Calculated properties

| Formula | Symmetry | System | measured | Theory | Remark | Result |
|---|---|---|---|---|---|---|
| MnF2 | P42/mnm | on the lattice of NiF2 | unstrained MnF2 (rutile, P42/mnm): band gap 9.0 eV | DFT-r2SCAN | - | calculated energy gap 2.88 eV |
| anatase-type ZrO2 | I41/amd | +1% biaxial strain in the (001) plane | - | rigid-ion Morse (force field) | - | E$_{strain}$ 4.219 meV per atom; mean in-plane stress σ$_∥$ (positive = tensile) 4.696 GPa |
| RuAsBr | P-6m2 | - | - | DFT-PBE | - | total magnetic moment per atom 0.00 Bohr magnetons per atom |
| Fe | I4/mmm | uniaxial strain ∥ [100]: -1.6% | - | MEAM (force field) | doubtful | E$_{strain}$ 1.260 meV per atom; applied uniaxial stress (σ > 0 for tension) -2.278 GPa |
| Sb$_4$GaVS$_{10}$ | Cm | - | - | PW91 | doubtful: it includes the strain energy of another functional's geometry | heat of formation -0.34 eV/atom |
| B$_5$N$_3$P$_2$ | R3m | - | - | GFN1-xTB (tight binding) | - | cell volume per atom 8.2 A^3/atom |
| AuO2 | Fd-3m | - | - | r²SCAN+rVV10 | doubtful: it includes the strain energy of another functional's geometry | heat of formation 0.32 eV/atom |
| In5AlN6 | P3m1 | - | - | DFT-HSE06 | - | calculated direct band gap 1.055 eV |
| TlSe-type In$_{0.5}$Ga$_{0.5}$Se | - | - | - | SevenNet-l3i5 (machine-learned potential) | doubtful: it includes the strain energy of another functional's geometry | total energy with respect to the Cm structure 23.02 meV per atom |
| PtNi$_3$Al$_4$ | R3 | - | - | DFT-PBEsol | doubtful | density of states N(E) averaged over approximately E$_F$ ± 0.2 eV 0.258 states/eV per atom |
| Cd$_5$ZnS$_6$ | R3 | (0001) biaxial strain, ε = -1% | - | DFT-PBEsol | - | cell parameter a 6.977 Å; lattice parameter c 20.07 Å; density ρ 4.826 g/cm³; average nearest-neighbor distance 2.430 Å; shortest Zn–X distance (X in the first shell) 2.332 Å; longest Zn bond length in the first coordination shell 2.345 Å |
| Mn2FeCo | P4/mmm | -1% uniaxial strain along [001] | - | revPBE | - | cell volume per atom 11.7 A^3/atom |
| gray tin (Sn) | - | - | volume 34.19 Å³/atom (diffraction) | DFT-PBE | - | cell volume per atom 36.8 A^3/atom |
| Y2Ga2AlInN6 | P1 | +0.8% biaxial strain in the (001) plane | - | DFT-PBE | - | electron effective mass m* 0.35 m0 |
| VSe$_2$ | - | ultrathin sheet, at the lattice parameters of MoSe$_2$ | - | DFT-PBE | - | maximum site-projected spin moment 0.991 μ_B |
| Pb$_2$TiSnO$_6$ | Pmm2 | at a pressure of 2 GPa | - | HSEsol | - | calculated energy gap 3.46 eV |